Calculated properties

tetragonal lithium fluoroborate in I4₁/a was studied in DFT (r2SCAN) (remark: without LO-TO splitting), where its highest zone-center phonon equals 1135 cm-1.
Within r2SCAN+rVV10, orthorhombic antimony sulfide in Pnma (remark: without LO-TO splitting) is found to have a highest zone-center phonon of 350 cm-1.
Within DFT (r2SCAN), MgNiO3 in R-3 (remark: without LO-TO splitting) is found to have a highest zone-center phonon of 692 cm-1.
orthorhombic NaLi₂Cl₃ in Cmc2₁ was studied in DFT (r2SCAN) (remark: without LO-TO splitting), where its highest zone-center phonon equals 371 cm-1.
Within DFT (r2SCAN), monoclinic Pb₂HoSbO₆ in P2₁/c (remark: without LO-TO splitting) is found to have a highest zone-center phonon of 745 cm-1.
Within r2SCAN+rVV10, demicheleite-(Br) (BiSBr) in Pnma (remark: without LO-TO splitting) is found to have a highest zone-center phonon of 297 cm-1. Experiment gives it a highest zone-centre phonon of 286.7 cm⁻¹ (Raman spectroscopy).
double perovskite cesium sodium yttrium chloride was studied in r2SCAN+rVV10 (remark: without LO-TO splitting), where its highest zone-center phonon equals 295 cm-1. Experiment gives Cs2NaYCl6 (Fm-3m) a highest zone-centre phonon of 285 cm⁻¹ (Raman spectroscopy).
chalcopyrite CdGeP2 in I-42d was studied in r2SCAN+rVV10 (remark: without LO-TO splitting), where its highest zone-center phonon equals 389 cm-1.
monoclinic niobium oxide diiodide in C2 was studied in r2SCAN+rVV10 (remark: without LO-TO splitting), where its highest zone-center phonon equals 462 cm-1. As measured, NbOI2 (C2) has a highest zone-centre phonon of 612 cm⁻¹ (Raman).
Within DFT (r2SCAN), tetragonal CsGaO₂ in I4̄2d (remark: without LO-TO splitting) is found to have a highest zone-center phonon of 818 cm-1.
rhombohedral ZnInSbTe in R3m was studied in r2SCAN+rVV10 (remark: without LO-TO splitting), where its highest zone-center phonon equals 193 cm-1.
Within r2SCAN+rVV10, cubic Mg₃BiN in Pm3̄m (remark: without LO-TO splitting) is found to have a highest zone-center phonon of 427 cm-1.